Simulation summary

According to r2SCAN+D3(BJ), antifluorite lithium telluride has an atomic volume of 22 Å^3/atom. When it is measured, the volume is 22.93 Å³/atom (diffraction). At the GGA-PBEsol level, Rb2NaP (P63/mmc) (+0.75% biaxial strain in the (0001) plane) shows an atomic volume of 33 Å^3/atom. At the r2SCAN+rVV10 level, Hf1 Pt1 S1 Se3 (P3m1) (at 1.5 GPa) shows an atomic volume of 22 Å^3/atom. At the vdW-DF-cx level, Ag1 Cd1 Hf1 Pd1 (F-43m) shows an atomic volume of 18 Å^3/atom.